DFT results

Ti2RuNiBi2 [I-42d] / DFT-HSE06 / C33: 219.5 GPa / C44: 51.39 GPa / Poisson's ratio (Voigt–Reuss–Hill average): 0.324 / longitudinal sound velocity v_l (polycrystalline): 4.631 km/s / transverse sound velocity v_t of the polycrystalline aggregate: 2.364 km/s / Debye temperature from elastic constants: 295.4 K
orthorhombic Ta3Mo5 [Imm2], +2% biaxial strain in the (100) plane / DFT-r2SCAN / cell volume per atom: 16.9 Å^3/atom
tetragonal ZrAlMoN3 [I4mm] / DFT-r2SCAN / cell volume per atom: 10.3 Å^3/atom
rhombohedral TiAlBr6 [R-3] / DFT-PBEsol / bulk modulus K: 33 GPa
orthorhombic Y3HfN4 [Cmmm] / MS-PBEl / calculated E_gap: 0.00 eV
monoclinic C10H10Cl4N2Pt [C2/m], at 2 GPa / r2SCAN+D3(BJ) / lattice parameter a: 9.738 Å / lattice parameter b: 11.46 Å / lattice parameter c: 6.637 Å / mass density: 2.886 g/cm3 / ⟨d_NN⟩: 1.321 Å / min. Cl–1NN distance: 2.298 Å; vs lab value: C10H10Cl4N2Pt (C2/m): b = 11.695 Å (single crystal, 173 K, single-crystal X-ray diffraction, on the paper's own axes)
tetragonal Pt4NiCuGa2 [P4/mmm] / PET-OMat-S (machine-learned potential) / cell volume per atom: 14.2 Å^3/atom
rhombohedral InGa3Al3As7 [R3m] / DFT-PBEsol / cell volume per atom: 23.5 Å^3/atom